DFT results

HfWSi4 (Amm2) / PBE / volume per atom: 15 Å3/atom
MnNi4Co5 (P3m1, trigonal) / PET-OMat-S (machine-learned potential) / volume per atom: 11 Å3/atom
ordered CsPbCl0.5Br2.5 (Fmm2, orthorhombic), biaxial ε∥ = -0.8%, (010) plane / LDA / volume per atom: 36 Å3/atom
B32 LiIn / MACE-MPA-0 (machine-learned potential) / volume per atom: 20 Å3/atom [experimental value: volume 19.53 Å³/atom (diffraction)]